BeTe (F-43m) by DFT (PBEsol) -> V/N 22.0 Å3/atom
Tl2AgIrCl6 (P-3m1), on the lattice of Cs2AgIrCl6 by HSE06 hybrid DFT -> calculated lowest direct band-gap energy E_dir 3.558 eV
AuGeP (R3m) by DFT (PBEsol) -> conduction-band effective mass 0.14 m_e
Ir4P4Te3S (R3), +3% isotropic strain within the (0001) plane by BLYP -> strain energy per atom 22.73 meV/atom, mean in-plane stress (negative in compression) 6.008 GPa
AlLa (Pm-3m), at the lattice parameters of MgLa by HSE06 hybrid DFT -> calculated bandgap energy 0.00 eV; vs observed: unstrained AlLa (Cmcm): band gap 0 eV (a metal, no gap)
Ni3C (R-3c) by DFT-LDA -> N(E) within ~0.2 eV of EF 0.641 states/eV per atom
LaO2 (C2/m) by DFT-LDA -> calculated bandgap energy 3.47 eV
marcasite-type FeSe2 (Pnnm), at 4 GPa by DFT-LDA -> calculated bandgap energy 0.35 eV; vs observed: FeSe2 (Pnnm) at ambient pressure: band gap 0.9 eV